Simulation summary

| Compound | Symmetry | Case | expt. | Functional | Remark | Result |
|---|---|---|---|---|---|---|
| ordered MgTe$_{0.75}$Se$_{0.25}$ | Cm | - | - | PET-OMAD-S (machine-learned potential) | - | G$_{Hill}$ 11.57 GPa; modulus of elasticity (Hill average) 31.40 GPa; max. Γ phonon freq. (computed cell) 281.6 1/cm; E$_{mix}$ (ref. MgTe and MgSe, both P63mc) 13.21 meV atom⁻¹; Poisson's ratio (Voigt–Reuss–Hill average) 0.357; isotropic aggregate V$_P$ 3.748 km/s |
| cubic potassium zinc trifluoride | - | at 6 GPa | KZnF3 (Pm-3m) at ambient pressure: C11 = 134.5 GPa, C12 = 52.7 GPa, C44 = 38.1 GPa; KZnF3 (perovskite, Pm-3m) at ambient pressure: shear modulus = 39.2 GPa (295 K, Hill average of measured single-crystal constants, ultrasonic pulse) | PBEsol | - | G$_{Hill}$ 43.43 GPa; modulus of elasticity (Hill average) 114.9 GPa; elastic modulus C$_{11}$ 187.0 GPa; elastic modulus C$_{12}$ 69.21 GPa; elastic modulus C$_{44}$ 35.36 GPa |
| Hg$_2$Se$_3$Zn | P3m1 | - | - | PBEsol | - | G$_{Hill}$ 16.99 GPa; modulus of elasticity (Hill average) 46.16 GPa; elastic modulus C$_{11}$ 78.46 GPa; elastic modulus C$_{12}$ 40.63 GPa; elastic modulus C$_{13}$ 39.39 GPa; elastic modulus C$_{33}$ 94.80 GPa |
| zinc-blende gallium(III) antimonide | - | +1.5% biaxial strain in the (110) plane | unstrained GaSb (F-43m): shear modulus = 34.2 GPa (isotropic average of measured elastic constants), Poisson's ratio = 0.248 (isotropic average of measured elastic constants), longitudinal speed of sound = 4.3 km/s; unstrained GaSb (cubic, F-43m): Young's modulus = 76 GPa (298 K) | PBEsol | - | G$_{Hill}$ 30.68 GPa; modulus of elasticity (Hill average) 75.72 GPa; energy relative to the unstrained structure 3.751 meV atom⁻¹; average in-plane stress (tensile positive) 1.530 GPa; Poisson's ratio (Voigt–Reuss–Hill average) 0.234; isotropic aggregate V$_P$ 4.019 km/s |
| ordered AlSb$_{0.25}$As$_{0.75}$ | P$\bar{4}$3m | - | - | PET-OMAD-S (machine-learned potential) | - | G$_{Hill}$ 34.12 GPa; modulus of elasticity (Hill average) 86.52 GPa; max. Γ phonon freq. (computed cell) 375.4 1/cm; E$_{mix}$ (ref. AlAs and AlSb, both F$\bar{4}$3m) 21.96 meV atom⁻¹; Poisson's ratio (Voigt–Reuss–Hill average) 0.268; Vickers hardness (empirical model) 5.152 GPa |
| Ti | P6/mmm | at 12 GPa | Ti (P6/mmm) at ambient pressure: shear modulus = 60 GPa (polycrystal, resonant ultrasound), Young's modulus = 152 GPa (polycrystal, resonant ultrasound), C11 = 178.9 GPa (300 K, measured polycrystal stiffness), C12 = 90.2 GPa (300 K, measured polycrystal stiffness), C13 = 60.8 GPa (300 K, measured polycrystal stiffness), C33 = 228.4 GPa (300 K, measured polycrystal stiffness) | PET-OMAD-S (machine-learned potential) | - | G$_{Hill}$ 59.46 GPa; modulus of elasticity (Hill average) 156.7 GPa; elastic modulus C$_{11}$ 253.9 GPa; elastic modulus C$_{12}$ 115.8 GPa; elastic modulus C$_{13}$ 79.47 GPa; elastic modulus C$_{33}$ 237.5 GPa |
| scheelite-type barium molybdate(VI) | - | - | - | PBEsol | - | G$_{Hill}$ 25.20 GPa; modulus of elasticity (Hill average) 66.77 GPa; elastic modulus C$_{11}$ 97.40 GPa; elastic modulus C$_{12}$ 57.61 GPa; elastic modulus C$_{13}$ 45.37 GPa |
| RuOs3Al4 | Im-3m | - | - | PET-OMAD-S (machine-learned potential) | - | G$_{Hill}$ 108.4 GPa; modulus of elasticity (Hill average) 280.6 GPa; max. Γ phonon freq. (computed cell) 364.6 1/cm; E$_{mix}$ (ref. OsAl and RuAl, both Pm$\bar{3}$m) 1.416 meV atom⁻¹; Poisson's ratio (Voigt–Reuss–Hill average) 0.295; isotropic aggregate V$_P$ 5.542 km/s |
| gallium(III) fluoride | R$\bar{3}$c | - | - | PBEsol | - | G$_{Hill}$ 45.41 GPa; modulus of elasticity (Hill average) 98.78 GPa; elastic modulus C$_{11}$ 85.55 GPa; elastic modulus C$_{12}$ -17.52 GPa; elastic modulus C$_{13}$ 35.99 GPa |
| AsNbP | Cm | - | - | PET-OMAD-S (machine-learned potential) | - | G$_{Hill}$ 81.38 GPa; modulus of elasticity (Hill average) 203.2 GPa; max. Γ phonon freq. (computed cell) 353.5 1/cm; E$_{mix}$ (ref. NbAs$_2$ and NbP$_2$, both C2/m) 14.95 meV atom⁻¹; Poisson's ratio (Voigt–Reuss–Hill average) 0.248; isotropic aggregate V$_P$ 6.075 km/s |
| ordered Ge$_{0.25}$Si$_{0.75}$ | P3m1 | -1.5% uniaxial strain along [0001] | - | PBEsol | - | G$_{Hill}$ 59.04 GPa; modulus of elasticity (Hill average) 145.8 GPa; elastic modulus C$_{11}$ 179.8 GPa; elastic modulus C$_{12}$ 52.62 GPa; elastic modulus C$_{13}$ 37.52 GPa |
| Al$_2$InN$_3$ | I$\bar{4}$m2 | - | - | PET-OMAD-S (machine-learned potential) | - | G$_{Hill}$ 83.20 GPa; modulus of elasticity (Hill average) 215.0 GPa; elastic modulus C$_{11}$ 312.6 GPa; elastic modulus C$_{12}$ 65.88 GPa; elastic modulus C$_{13}$ 142.7 GPa; elastic modulus C$_{33}$ 225.5 GPa |
| BLaNV | P4/nmm | - | - | r²SCAN | doubtful | G$_{Hill}$ 74.59 GPa; modulus of elasticity (Hill average) 190.7 GPa; elastic modulus C$_{11}$ 216.0 GPa; elastic modulus C$_{12}$ 146.1 GPa; elastic modulus C$_{13}$ 65.52 GPa; elastic modulus C$_{33}$ 305.6 GPa |
| Mo$_3$Ni | Pm$\bar{3}$m | - | - | EAM (force field) | - | G$_{Hill}$ 29.96 GPa; modulus of elasticity (Hill average) 82.11 GPa; elastic modulus C$_{11}$ 118.6 GPa; elastic modulus C$_{12}$ 99.12 GPa; elastic modulus C$_{44}$ 60.67 GPa; Poisson's ratio (Voigt–Reuss–Hill average) 0.370 |
| AlGaNP | Pmm2 | - | - | PBEsol | - | G$_{Hill}$ 64.19 GPa; modulus of elasticity (Hill average) 163.7 GPa; Poisson's ratio (Voigt–Reuss–Hill average) 0.275; Vickers hardness (empirical model) 9.693 GPa; isotropic aggregate V$_P$ 7.285 km/s; transverse elastic wave velocity in the polycrystal 4.056 km/s |
| MgCu2-type lanthanum dialuminide | - | - | C11 = 144 GPa | PET-OMAD-S (machine-learned potential) | - | G$_{Hill}$ 31.59 GPa; modulus of elasticity (Hill average) 80.93 GPa; elastic modulus C$_{11}$ 122.2 GPa; elastic modulus C$_{12}$ 31.24 GPa; elastic modulus C$_{44}$ 24.66 GPa; Poisson's ratio (Voigt–Reuss–Hill average) 0.281 |
| ferroelectric LiNbO3 | R3c | - | shear modulus = 68 GPa, Young's modulus = 170 GPa, C11 = 202 GPa (single crystal, 298 K), C12 = 53 GPa (single crystal, constant field), C13 = 75 GPa (trigonal, single crystal, 293 K, ultrasonic), C33 = 251.7 GPa (trigonal, single crystal, 293 K, ultrasonic) | PET-OMAD-S (machine-learned potential) | - | G$_{Hill}$ 68.32 GPa; modulus of elasticity (Hill average) 169.9 GPa; elastic modulus C$_{11}$ 199.9 GPa; elastic modulus C$_{12}$ 48.22 GPa; elastic modulus C$_{13}$ 68.83 GPa; elastic modulus C$_{33}$ 225.0 GPa |
| CaP$_2$Pd$_2$ | I4/mmm | - | - | PET-OMAD-S (machine-learned potential) | - | G$_{Hill}$ 51.74 GPa; modulus of elasticity (Hill average) 135.7 GPa; elastic modulus C$_{11}$ 184.5 GPa; elastic modulus C$_{12}$ 63.06 GPa; elastic modulus C$_{13}$ 95.17 GPa; elastic modulus C$_{33}$ 213.6 GPa |
| double perovskite dicesium sodium yttrium hexachloride | - | - | - | PBEsol | - | G$_{Hill}$ 11.41 GPa; modulus of elasticity (Hill average) 28.94 GPa; elastic modulus C$_{11}$ 42.85 GPa; elastic modulus C$_{12}$ 9.81 GPa; elastic modulus C$_{44}$ 8.87 GPa |
| BaMg$_2$Sb$_2$ | P$\bar{3}$m1 | - | - | PET-OMAD-S (machine-learned potential) | - | G$_{Hill}$ 23.49 GPa; modulus of elasticity (Hill average) 58.18 GPa; elastic modulus C$_{11}$ 68.53 GPa; elastic modulus C$_{12}$ 21.26 GPa; elastic modulus C$_{13}$ 23.09 GPa; elastic modulus C$_{33}$ 61.92 GPa |
| N$_4$NbTaTi$_2$ | Cmmm | - | - | PET-MAD-S 1.6 (machine-learned potential) | - | G$_{Hill}$ 118.7 GPa; modulus of elasticity (Hill average) 309.9 GPa; Poisson's ratio (Voigt–Reuss–Hill average) 0.305; isotropic aggregate V$_P$ 6.976 km/s; transverse elastic wave velocity in the polycrystal 3.694 km/s; Debye temperature from elastic constants 567.7 K |
| ordered Cd$_{0.5}$Mg$_{0.5}$Se | R3m | - | - | PET-OMAD-S (machine-learned potential) | - | G$_{Hill}$ 13.20 GPa; modulus of elasticity (Hill average) 36.36 GPa; elastic modulus C$_{11}$ 71.17 GPa; elastic modulus C$_{12}$ 40.90 GPa; elastic modulus C$_{13}$ 36.23 GPa; elastic modulus C$_{33}$ 74.32 GPa |
| copper indium disulfide | R$\bar{3}$m | - | - | PBEsol | - | G$_{Hill}$ 12.62 GPa; modulus of elasticity (Hill average) 35.54 GPa; elastic modulus C$_{11}$ 78.29 GPa; elastic modulus C$_{12}$ 34.92 GPa; elastic modulus C$_{13}$ 52.58 GPa |
| half-Heusler lithium zinc arsenide | - | - | - | PBEsol | - | G$_{Hill}$ 44.01 GPa; modulus of elasticity (Hill average) 106.2 GPa; elastic modulus C$_{11}$ 110.1 GPa; elastic modulus C$_{12}$ 35.63 GPa; elastic modulus C$_{44}$ 49.18 GPa |
| carborundum | P$\bar{6}$m2 | -1% biaxial strain in the (0001) plane | unstrained SiC (phase not stated): shear modulus = 190 GPa (ceramic, approximate value), Young's modulus = 450 GPa (approximate) | rev-vdW-DF2 | - | G$_{Hill}$ 59.51 GPa; modulus of elasticity (Hill average) 149.7 GPa; elastic modulus C$_{11}$ 552.7 GPa; elastic modulus C$_{12}$ 203.3 GPa; elastic modulus C$_{13}$ 6.97 GPa |
| rock-salt SrSe | Fm-3m | +4.5% shear strain between [001] and [110] | - | PBEsol | - | G$_{Hill}$ 29.14 GPa; modulus of elasticity (Hill average) 72.04 GPa; energy relative to the unstrained structure 4.026 meV atom⁻¹; tangential stress 0.964 GPa; Poisson's ratio (Voigt–Reuss–Hill average) 0.236 |
| GaAlN2 | I-42d | - | - | PET-OMAD-S (machine-learned potential) | - | G$_{Hill}$ 106.7 GPa; modulus of elasticity (Hill average) 269.1 GPa; elastic modulus C$_{11}$ 271.4 GPa; elastic modulus C$_{12}$ 145.4 GPa; elastic modulus C$_{13}$ 145.4 GPa; elastic modulus C$_{33}$ 275.0 GPa |
| Pd$_2$SnY | Fm$\bar{3}$m | - | - | PET-OMAD-S (machine-learned potential) | - | G$_{Hill}$ 27.09 GPa; modulus of elasticity (Hill average) 75.38 GPa; elastic modulus C$_{11}$ 142.7 GPa; elastic modulus C$_{12}$ 101.8 GPa; elastic modulus C$_{44}$ 32.73 GPa; Poisson's ratio (Voigt–Reuss–Hill average) 0.391 |
| N$_3$NbTa$_2$ | P$\bar{6}$ | - | - | MACE-MPA-0 (machine-learned potential) | - | G$_{Hill}$ 99.39 GPa; modulus of elasticity (Hill average) 273.1 GPa; elastic modulus C$_{11}$ 485.8 GPa; elastic modulus C$_{12}$ 319.5 GPa; elastic modulus C$_{13}$ 266.5 GPa; elastic modulus C$_{33}$ 581.8 GPa |
| Al$_5$TaTiW | P4/mmm | - | - | PET-OMAD-S (machine-learned potential) | - | G$_{Hill}$ 70.42 GPa; modulus of elasticity (Hill average) 179.2 GPa; elastic modulus C$_{11}$ 191.3 GPa; elastic modulus C$_{12}$ 134.9 GPa; elastic modulus C$_{13}$ 84.06 GPa; elastic modulus C$_{33}$ 196.4 GPa |
| delafossite copper(I) aluminate | R$\bar{3}$m | - | - | PBEsol | - | G$_{Hill}$ 82.57 GPa; modulus of elasticity (Hill average) 215.2 GPa; elastic modulus C$_{11}$ 301.6 GPa; elastic modulus C$_{12}$ 77.06 GPa; elastic modulus C$_{13}$ 94.57 GPa; elastic modulus C$_{33}$ 581.0 GPa |
| antifluorite dilithium sulfide | - | - | - | PBEsol | - | G$_{Hill}$ 33.66 GPa; modulus of elasticity (Hill average) 79.89 GPa; elastic modulus C$_{11}$ 86.13 GPa; elastic modulus C$_{12}$ 20.70 GPa; elastic modulus C$_{44}$ 34.31 GPa |